Simulation summary

crystal; space group; case; theory; remark; result; experiment
tetragonal NiCoGe4; P4/nmm, no. 129; -; MACE-MPA-0 (machine-learned potential); -; "G_VRH 39.83 GPa; Hill-averaged Young's modulus 107.8 GPa; elastic stiffness c11 173.5 GPa; elastic stiffness c12 102.2 GPa; elastic stiffness c13 91.29 GPa; elastic stiffness c33 185.4 GPa"; -
tetragonal Ta4C5; I4/m, no. 87; +1% (001) biaxial strain; DFT (PBE); -; "lattice constant a 7.121 angstrom; lattice constant c 4.375 angstrom; mass per unit volume 11.74 g/cc; average nearest-neighbor distance 2.178 angstrom; min. C–1NN distance 2.174 angstrom; maximum first-shell bond length around carbon 2.327 angstrom"; -
monoclinic AlB2N2Sb; Cm, no. 8; -; rVV10; -; "lattice constant a 5.585 angstrom; unit cell dimension b 7.739 angstrom; lattice constant c 5.051 angstrom; mass per unit volume 3.383 g/cc; average nearest-neighbor distance 1.666 angstrom; β (conventional cell) 116.9 deg"; -
rhombohedral BiSb3Te6; R3m, no. 160; +1% (0001) biaxial strain; SevenNet-0+D3(BJ) (machine-learned potential); -; volume per atom 32.1 Å³ per atom; -
tetragonal Cu3Ag3N2; P-4m2, no. 115; -; DFT-LDA; -; calculated band gap E_g 0.55 eV; -
Li2SrNb2O7; Cmcm; -0.75% biaxial strain in the (001) plane; DFT (PBE); -; "strain energy 0.980 meV atom⁻¹; mean in-plane stress (negative in compression) -1.620 GPa"; -
rhombohedral InSc3YN5; R3m, no. 160; -; WC; -; calculated direct band gap 1.268 eV; -
InSe (indium monoselenide); -; nanosheet; DFT (PBE); -; calculated band gap E_g 1.45 eV; -
Ti2AuCuSi4; P-4m2; at 15 GPa; DFT (PBEsol); -; volume per atom 13.0 Å³ per atom; -
MoSeTe; -; sheet; HSE06@PBE; -; E_vac − E_VBM 5.08 eV; -
cubic ZnNi3K4F12; Im-3m, no. 229; -; PBE+U; -; lattice constant a 8.163 angstrom; -
tetragonal SnAuNi2; P4/mmm, no. 123; +1.2% (001) biaxial strain; DFT (PBE); -; "lattice constant a 4.185 angstrom; lattice constant c 3.431 angstrom; mass per unit volume 11.97 g/cc; average nearest-neighbor distance 2.706 angstrom; min. Au–1NN distance 2.706 angstrom; maximum first-shell bond length around gold 2.959 angstrom"; -
orthorhombic Ni5Fe2Mn; C222, no. 21; +3% (001) biaxial strain; DFT (PBEsol); -; volume per atom 11.3 Å³ per atom; -
cubic lithium sulphide; -; -; DFT (PBE); without LO-TO splitting; highest phonon wavenumber at q = 0 (without LO–TO splitting) 373 cm^-1; highest zone-centre phonon 373 cm⁻¹ (powder, Raman spectroscopy)
trigonal Hg2SSe; P3m1, no. 156; -; PET-OMAD-S (machine-learned potential); -; B_0 54 GPa; -
Pb2SeSO6; Pm; +2% biaxial strain in the (010) plane; DFT (PBEsol); -; "strain energy 3.507 meV atom⁻¹; mean in-plane stress (negative in compression) 1.870 GPa"; -